Computed values

Rb3AuSn4 [Pmmn] by r²SCAN → B/G ratio 1.96, longitudinal speed of sound 2.35 km/s, transverse sound velocity 1.30 km/s, average sound velocity 1.45 km/s, Debye temperature 126 K, theoretical minimum κL 0.24 W/m-K
CsInF4·2H2O [C2/c, monoclinic] by r²SCAN → B/G ratio 2.38, longitudinal speed of sound 3.27 km/s, transverse sound velocity 1.70 km/s, average sound velocity 1.90 km/s, Debye temperature 238 K, theoretical minimum κL 0.66 W/m-K
ZnRh2Ca2 [Immm, orthorhombic] by r²SCAN (remark: metallic, and in good metals electrons carry most of the heat) → B/G ratio 2.68, longitudinal speed of sound 4.58 km/s, transverse sound velocity 2.29 km/s, average sound velocity 2.56 km/s, Debye temperature 281 K, theoretical minimum κL 0.69 W/m-K
C9H12Cl2N4 [P-1, triclinic] by r2SCAN+rVV10 → B/G ratio 3.10, longitudinal speed of sound 3.66 km/s, transverse sound velocity 1.74 km/s, average sound velocity 1.96 km/s, Debye temperature 272 K, theoretical minimum κL 0.87 W/m-K
W4ScO12 [C2/m, monoclinic] by r2SCAN+U (remark: metallic, and in good metals electrons carry most of the heat) → B/G ratio 1.60, longitudinal speed of sound 6.12 km/s, transverse sound velocity 3.58 km/s, average sound velocity 3.97 km/s, Debye temperature 510 K, theoretical minimum κL 1.4 W/m-K
UMg2Tl3Te6 [C2/m, monoclinic] by r2SCAN+rVV10 → B/G ratio 2.05, longitudinal speed of sound 2.86 km/s, transverse sound velocity 1.56 km/s, average sound velocity 1.74 km/s, Debye temperature 163 K, theoretical minimum κL 0.33 W/m-K
O2Mn2F9 [C2/c, monoclinic] by r2SCAN+U+rVV10 → B/G ratio 1.97, longitudinal speed of sound 4.02 km/s, transverse sound velocity 2.21 km/s, average sound velocity 2.46 km/s, Debye temperature 319 K, theoretical minimum κL 0.89 W/m-K
L12 SnPt3 [Pm-3m, cubic] by r²SCAN (remark: metallic, and in good metals electrons carry most of the heat) → B/G ratio 3.45, longitudinal speed of sound 4.14 km/s, transverse sound velocity 1.89 km/s, average sound velocity 2.13 km/s, Debye temperature 251 K, theoretical minimum κL 0.69 W/m-K
Ti4HfS8 [R-3m, rhombohedral] by r²SCAN (remark: metallic, and in good metals electrons carry most of the heat) → B/G ratio 1.37, longitudinal speed of sound 5.89 km/s, transverse sound velocity 3.58 km/s, average sound velocity 3.95 km/s, Debye temperature 443 K, theoretical minimum κL 1.0 W/m-K
Sn3BaS6 [P2_1/m, monoclinic] by r2SCAN+rVV10 → B/G ratio 1.99, longitudinal speed of sound 4.27 km/s, transverse sound velocity 2.34 km/s, average sound velocity 2.61 km/s, Debye temperature 268 K, theoretical minimum κL 0.59 W/m-K
Ga2Mg [Pbam, orthorhombic] by r²SCAN (remark: metallic, and in good metals electrons carry most of the heat) → B/G ratio 3.28, longitudinal speed of sound 4.19 km/s, transverse sound velocity 1.95 km/s, average sound velocity 2.20 km/s, Debye temperature 247 K, theoretical minimum κL 0.64 W/m-K
SrAgAs [P63/mmc] by r²SCAN → B/G ratio 1.58, longitudinal speed of sound 4.12 km/s, transverse sound velocity 2.41 km/s, average sound velocity 2.68 km/s, Debye temperature 273 K, theoretical minimum κL 0.58 W/m-K; vs experiment: Debye temperature = 220 K (single crystal, calorimetric, low-temperature Cp/T fit with T^3 and T^5 terms)
La2RuC4 [Ibam] by r²SCAN (remark: metallic, and in good metals electrons carry most of the heat) → B/G ratio 2.79, longitudinal speed of sound 5.46 km/s, transverse sound velocity 2.69 km/s, average sound velocity 3.02 km/s, Debye temperature 358 K, theoretical minimum κL 0.96 W/m-K
Sc2GeTe4 [C2/m, monoclinic] by r2SCAN+rVV10 → B/G ratio 1.72, longitudinal speed of sound 3.75 km/s, transverse sound velocity 2.15 km/s, average sound velocity 2.39 km/s, Debye temperature 230 K, theoretical minimum κL 0.47 W/m-K
RhNiTeO6 [P4_2nm, tetragonal] by r2SCAN+U → B/G ratio 2.21, longitudinal speed of sound 7.16 km/s, transverse sound velocity 3.80 km/s, average sound velocity 4.25 km/s, Debye temperature 574 K, theoretical minimum κL 1.7 W/m-K
Fe2Sr2P2N [C2/m, monoclinic] by r²SCAN → B/G ratio 1.50, longitudinal speed of sound 5.28 km/s, transverse sound velocity 3.13 km/s, average sound velocity 3.47 km/s, Debye temperature 391 K, theoretical minimum κL 0.92 W/m-K
Pd7Sc4Ge6 [Im-3m, cubic] by r²SCAN (remark: metallic, and in good metals electrons carry most of the heat) → B/G ratio 2.47, longitudinal speed of sound 5.07 km/s, transverse sound velocity 2.60 km/s, average sound velocity 2.91 km/s, Debye temperature 340 K, theoretical minimum κL 0.88 W/m-K
BiTa3P6O24 [R3, rhombohedral] by r²SCAN → B/G ratio 1.66, longitudinal speed of sound 4.87 km/s, transverse sound velocity 2.82 km/s, average sound velocity 3.13 km/s, Debye temperature 381 K, theoretical minimum κL 0.98 W/m-K
GaInMgSe4 [I-4, tetragonal] by r2SCAN+rVV10 → B/G ratio 2.06, longitudinal speed of sound 3.57 km/s, transverse sound velocity 1.94 km/s, average sound velocity 2.16 km/s, Debye temperature 215 K, theoretical minimum κL 0.46 W/m-K
Ca2Rh3IrGe4 [P-4m2] by r²SCAN (remark: metallic, and in good metals electrons carry most of the heat) → B/G ratio 1.76, longitudinal speed of sound 5.03 km/s, transverse sound velocity 2.86 km/s, average sound velocity 3.18 km/s, Debye temperature 362 K, theoretical minimum κL 0.87 W/m-K
Al3Ga6Mg [P2_1/m, monoclinic] by r²SCAN (remark: metallic, and in good metals electrons carry most of the heat) → B/G ratio 4.76, longitudinal speed of sound 3.99 km/s, transverse sound velocity 1.62 km/s, average sound velocity 1.83 km/s, Debye temperature 211 K, theoretical minimum κL 0.60 W/m-K
AlTi2Ge3 [Amm2, orthorhombic] by r²SCAN (remark: metallic, and in good metals electrons carry most of the heat) → B/G ratio 1.36, longitudinal speed of sound 6.31 km/s, transverse sound velocity 3.85 km/s, average sound velocity 4.25 km/s, Debye temperature 504 K, theoretical minimum κL 1.2 W/m-K
Ta5Sr2O9 [P4/mmm, tetragonal] by r²SCAN (remark: metallic, and in good metals electrons carry most of the heat) → B/G ratio 1.77, longitudinal speed of sound 6.15 km/s, transverse sound velocity 3.49 km/s, average sound velocity 3.88 km/s, Debye temperature 493 K, theoretical minimum κL 1.3 W/m-K
ZnNi3Sc3 [Cmcm, orthorhombic] by r²SCAN (remark: metallic, and in good metals electrons carry most of the heat) → B/G ratio 3.01, longitudinal speed of sound 5.37 km/s, transverse sound velocity 2.58 km/s, average sound velocity 2.90 km/s, Debye temperature 343 K, theoretical minimum κL 0.92 W/m-K